Computed values

Task: estimate the PET-OMat-S (machine-learned potential) result for HfZr4Zn [P4/mmm] (+0.75% biaxial strain in the (100) plane).
Answer: volume 22 Å^3/atom

Q: What does r2SCAN give for layered lithium niobite (-1.5% uniaxial strain along [1-100])?
A: The volume is 9 Å^3/atom.
Measurements on unstrained LiNbO2 (P63/mmc) find a volume of 9.66 Å³/atom (diffraction).

Task: estimate the rigid-ion Morse (force field) result for tetragonal dizinc titanate.
Answer: volume 11 Å^3/atom
Experimentally, it has a volume of 10.81 Å³/atom (diffraction).

Q: What does HSE06 give for Ta3Sn [Pm-3n]?
A: The volume is 19 Å^3/atom.
When it is measured, the volume is 18.36 Å³/atom (diffraction).

Q: What does PBEsol give for AgGaOS [P2_1/c]?
A: The volume is 18 Å^3/atom.

Task: estimate the HISS result for Ti3Sn [Pm-3m].
Answer: volume 18 Å^3/atom

Task: estimate the GAM result for HfRuRhIn [P-43m] (+1.5% biaxial strain in the (111) plane).
Answer: volume 17 Å^3/atom

Q: What does LDA give for Zr4W [I4/m]?
A: The volume is 20 Å^3/atom.

Q: What does PBEsol give for RbTlZn2P2 [P-3m1]?
A: The volume is 24 Å^3/atom.

Q: What does SevenNet-l3i5 (machine-learned potential) give for Ti3Fe4Sn [P4/mmm]?
A: The volume is 13 Å^3/atom.

Task: estimate the rVV10 result for AgSb2F12 (silver(II) hexafluoroantimonate) [P-1] (+0.8% biaxial strain in the (001) plane).
Answer: volume 15 Å^3/atom
Experimentally, unstrained AgSb2F12 (P-1) has a volume of 14.65 Å³/atom (diffraction).

Task: estimate the PBEsol result for YbCo2Ga2 [I4/mmm] (-1% biaxial strain in the (001) plane).
Answer: volume 15 Å^3/atom